{"compound": "Ga₃PO₇", "space_group": "R3m", "method": "HSE06", "calculated band gap [eV]": 5.0}
{"compound": "strontium magnesium oxide SrMgO₄", "space_group": "P2₁/c", "method": "r2SCAN", "calculated band gap [eV]": 3.3}
{"compound": "boron nitride", "space_group": "P6̄m2", "system": "sheet, 4 ML", "method": "WC", "calculated band gap [eV]": 4.3, "experiment": "BN (P-6m2): optical gap 5.83 eV (film, 1 layer, UV-vis absorption)"}
{"compound": "magnesium cadmium mercury telluride Mg₂CdHgTe₄", "space_group": "Cm", "system": "(010) slab, 4.7 Å thick", "method": "HSE06@PBE", "calculated band gap [eV]": 2.8}